When magnesium telluride (MgTe) (R$\bar{3}$m) is calculated with HSE12s, the calculated band gap is 2.73 eV. Experiment gives MgTe (phase not stated) a band gap of 3.49 eV.
We ran GW (G0W0@HSE06) on Föppl-structure LiO and found that its calculated band gap is 6.72 eV. Measurements on it find an optical gap of 3.0 eV (powder, 295 K, UV/Vis diffuse reflectance).
We ran DFT (LDA) on the Mn-Al-Ga compound MnAl$_2$Ga (P6$_3$/mmc) (spin spiral, turn angle 90°) and found that its calculated band gap is 0.00 eV.
When perovskite TiLaO$_3$ (Pnma) is calculated with PBEsol+DMFT, the calculated band gap is 0.00 eV. Experiment gives it a band gap of 0.2 eV (300 K, optical conductivity).
We ran DFT-PBEsol on the Co-Pt-Cd compound Co$_4$Pt$_5$Cd (P4/mmm) and found that its calculated band gap is 0.00 eV.
When Al$_2$In$_4$NP$_5$ (Pm) is calculated with DFT-HSE06, the calculated band gap is 0.49 eV.
When In$_3$PAs$_2$ (Imm2) (+1.6% (001) biaxial strain, out-of-plane dimension fixed) is calculated with DFT-HSE06, the calculated band gap is 0.45 eV. Experimentally, unstrained In3PAs2 (alloy, F-43m) has a band gap of 0.7 eV (0 K, transmission edge and photoluminescence).
When Sc3CuSnSe7 (P63) is calculated with CAM-B3LYP, the calculated band gap is 4.29 eV.
When HgAg$_2$SiSeTe$_3$ (P1) is calculated with TPSS, the calculated band gap is 0.47 eV.
When titanium telluride (TiTe$_3$) (P4/mmm) (+2% (110) biaxial strain, out-of-plane dimension fixed) is calculated with DFT-PBEsol, the calculated band gap is 0.00 eV.
When Ti$_5$Zr$_2$C$_3$N$_4$ (R3m) is calculated with TASK, the calculated band gap is 0.00 eV.
When potassium osmium aluminum hydride (KOsAlH$_6$) (P312) is calculated with WC, the calculated band gap is 2.39 eV.
We ran mTASK on GaNbO4 (P1) (P1 order with 62% unlike pairs) and found that its calculated band gap is 3.07 eV.
We ran HSEsol on the Ni-Ag compound Ni$_3$Ag (Pmm2) and found that its calculated band gap is 0.00 eV.
When GeC (P6$_3$/mmc) (-1.2% [0001] uniaxial strain) is calculated with evGW0@r²SCAN, the calculated band gap is 0.80 eV.
When platinum zinc lead oxide (PtZnPb$_2$O$_6$) (R3) (R3 site ordering, fraction of unlike pairs = 74%) is calculated with DFT-HSE06, the calculated band gap is 2.64 eV.